Computed values

When ordered W0.5Mo0.5 [No. 123] (using the WRu cell parameters) is calculated with DFT (PBE), the min. optical phonon freq. at Γ (imag. as negative) is 147.8 cm-1.

When Eu2MgTi3O9 (europium magnesium titanium oxide) [No. 42] is calculated with PBE+U, the net magnetization is 0.47 Bohr magnetons per atom.

When SnSiO4 [F-43m] is calculated with rigid-ion Morse (force field), the volume is 22.5 Å³/atom.

We ran PBE0@PBE on Ga5AlP3As3 [No. 6] (+2.4% isotropic strain within the (010) plane) and found that its theoretical minimum direct band gap is 1.944 eV.

When ZrMoN2 (zirconium molybdenum nitride) [No. 166] is calculated with DFT (r2SCAN), the average DOS within approximately ±0.2 eV of the Fermi level is 0.497 states/eV per atom and the average Fermi velocity is 4.918 10⁵ m/s.

When TaTiSi4 [F222] is calculated with PET-OMat-S (machine-learned potential), the volume is 14.4 Å³/atom.

We ran WC on Sr2TiRuO6 (strontium titanium ruthenium oxide) [No. 127] (-1% isotropic strain within the (001) plane) and found that its average DOS within approximately ±0.4 eV of the Fermi level is 0.303 states/eV per atom, its spin polarization near the Fermi level is -6.77 % and its largest local spin magnetic moment μ_spin is 0.845 μB.

When olivine LiFeAsO4 is calculated with DFT (LDA) (remark: not the ground state; doubtful: it includes the strain energy of another functional's geometry), the formation enthalpy is -1.56 eV atom⁻¹.

We ran DFT (r2SCAN) on BaLiAgGeSe4 [I-4] (+2% uniaxial strain along [001]) (remark: doubtful) and found that its total (electronic + ionic) dielectric constant is 10.2.

When ZrTiGe2 [R-3m] is calculated with DFT (LDA), the formation enthalpy is -0.69 eV atom⁻¹.

When YBa2Cu3O7 (yttrium barium copper oxide) [No. 47] (-0.5% isotropic strain within the (001) plane) is calculated with DFT (r2SCAN), the average DOS within approximately ±0.4 eV of the Fermi level is 0.238 states/eV per atom, the total energy per atom referenced to zero strain is 0.663 meV/atom and the average in-plane normal stress (+ tensile, − compressive) is -1.643 GPa.

When In2Ga3AlN6 (indium gallium aluminum nitride) [No. 8] (+1.5% isotropic strain within the (001) plane) is calculated with HSE06@PBE, the theoretical minimum direct band gap is 2.099 eV.

When Y2InN3 [P-3m1] (at 10 GPa) is calculated with DFT (r2SCAN), the theoretical VBM–CBM gap is 1.67 eV.

When Fe3CoNi8 intermetallic [No. 47] (-2.25% (100) biaxial strain, out-of-plane dimension fixed) is calculated with DFT (PBEsol), the net magnetization is 1.20 Bohr magnetons per atom.

Measurements on Si (Fd-3m) find a Poisson's ratio of 0.28 (diamond cubic, 300 K, (100) orientation), a Knoop hardness of 1100 kgf/mm² (298 K), a longitudinal speed of sound of 8.95 km/s (298 K, isotropic average from elastic moduli), a transverse speed of sound of 5.84 km/s (approximate) and a Debye temperature of 645 K (compiled low-temperature limit). When c-Si is calculated with DFT (PBE), the Voigt-Reuss-Hill Poisson ratio ν_VRH is 0.216, the Vickers hardness HV from an empirical formula is 9.394 GPa, the longitudinal wave velocity of the polycrystalline aggregate is 8.681 km/s, the polycrystalline transverse sound velocity is 5.222 km/s and the ΘD (elastic) is 628.9 K.

Experiment gives Au (Fm-3m) a volume of 16.96 Å³/atom (diffraction). We ran revPBE on face-centered cubic Au and found that its volume is 18.3 Å³/atom.